Simulation summary

In the lab, Cs2ZnGe3Se8 (P212121) shows a band gap of 2.31 eV (orthorhombic). With r²SCANh, we obtain for Cs2ZnGe3Se8 (P212121) a calculated E_g^dir of 2.40 eV.
In the lab, BaSnS2 (P21/c) shows a band gap of 2.4 eV (monoclinic). With hybrid DFT (HSE06), we obtain for barium tin sulfide (BaSnS2) (P2_1/c) (on the r2SCAN+rVV10 structure) a calculated E_g^dir of 2.55 eV.
Calculations on Ba3InS4Cl (I4/mcm) (on the r2SCAN+rVV10 structure) with G0W0 from HSE06 yield a calculated E_g^dir of 4.87 eV.
In the lab, VOCl (Pmmn) shows an optical gap of 2.1 eV (roughly, at an unstated temperature, by optical absorption, on thin flakes). With B3LYP, we obtain for VOCl (Pmmn) (on the r2SCAN+U+rVV10 structure) a calculated E_g^dir of 3.25 eV.
Measurements on MnI2 (P-3m1) find a band gap of 4.4 eV (film, 1 layer, scanning tunnelling microscopy and spectroscopy). With B3LYP, we obtain for MnI2 (P-3m1) (remark: it relaxed far from the starting structure) a calculated E_g^dir of 3.94 eV.
When Nb3Br8 (R-3m) is measured, the optical gap is 0.37 eV (layer-dimerized low-temperature phase, single crystal, FTIR transmission spectroscopy). With HSEsol, we obtain for Nb3Br8 (R-3m) a calculated E_g^dir of 1.18 eV.
Calculations on Ba6Al4(B6O13)(B6O14)(BO3)2 (P-1) with DFT (LDA) yield a calculated E_g^dir of 4.60 eV.
With optB86b-vdW, we obtain for sperrylite (PtAs2) a calculated E_g^dir of 0.85 eV.
In the lab, K3Ta2AsS11 (Cc) shows an optical gap of 2.21 eV (powder, electronic absorption spectroscopy). With PBE0, we obtain for K3Ta2AsS11 (Cc) a calculated E_g^dir of 3.61 eV.
Calculations on KCu4AsS4 (P2_1) (on the r2SCAN structure) with DD-r²SCANH with spin-orbit coupling yield a calculated E_g^dir of 2.28 eV.
With HSEsol, we obtain for lithium zinc germanide (Li2ZnGe) (F-43m) a calculated E_g^dir of 1.38 eV.
Calculations on wolframite InTaO4 (P2/c) (on the r2SCAN structure) with hybrid DFT (HSE06) yield a calculated E_g^dir of 5.51 eV.
Calculations on K3B6O10Br (R3m) (on the r2SCAN structure) with G0W0 from HSE06 yield a calculated E_g^dir of 8.88 eV.
Experiment gives Al2O3 (R-3c) a band gap of 9.0 eV (sapphire, 300 K). Calculations on α-Al2O3 (R-3c) (on the r2SCAN structure) with G0W0 from HSE06 yield a calculated E_g^dir of 10.00 eV.
In experiments on HgGa2Se4 (I-4), the smallest direct gap is 1.95 eV (thiogallate, 300 K, optical). With CAM-B3LYP, we obtain for defect chalcopyrite HgGa2Se4 (I-4) (on the r2SCAN+rVV10 structure) a calculated E_g^dir of 4.26 eV.
Experimentally, CsB3O5 (P212121) has an optical gap of 7.42 eV (absorption edge). With hybrid DFT (HSE06), we obtain for CsB3O5 (P2_12_12_1) a calculated E_g^dir of 7.08 eV.
Experiment gives Ag2MoO4 (Fd-3m) an optical gap of 3.38 eV (the highest of five samples, the lowest being 3.30 eV, at an unstated temperature, by diffuse reflectance, on a powder). With CAM-B3LYP, we obtain for cubic Ag2MoO4 (on the r2SCAN structure) a calculated E_g^dir of 6.77 eV.
Experimentally, AlAs (F-43m) has a smallest direct gap of 3.13 eV. With DFT (r2SCAN), we obtain for zinc-blende AlAs (F-43m) a calculated E_g^dir of 2.60 eV.
With vdW-DF-cx, we obtain for Ba4B11O20F (Cmc2_1) a calculated E_g^dir of 5.16 eV.
Calculations on lithium beryllium fluoride (Li2BeF4) (R-3) with r²SCAN+rVV10 yield a calculated E_g^dir of 8.50 eV.
Measurements on YMnO3 (P63cm) find an optical gap of 1.35 eV (powder, absorption edge). Calculations on hexagonal YMnO3 (P6_3cm) (on the r2SCAN+U structure) with r²SCAN0 yield a calculated E_g^dir of 3.68 eV.
Calculations on P2Se5 (P2_1/c) (on the r2SCAN+rVV10 structure) with HISS yield a calculated E_g^dir of 2.35 eV.
In the lab, PbBiO2Cl (Cmcm) shows an optical gap of 2.45 eV (at an unstated temperature, by diffuse reflectance, on a powder). With G0W0 from r²SCAN, we obtain for perite (PbBiO2Cl) (on the r2SCAN structure) a calculated E_g^dir of 3.51 eV.
Experiment gives Ba5In4Te4S7 (Imm2) a band gap of 2.13 eV (optical absorption edge). With HLE17, we obtain for Ba5In4Te4S7 (Imm2) (on the r2SCAN+rVV10 structure) a calculated E_g^dir of 1.67 eV.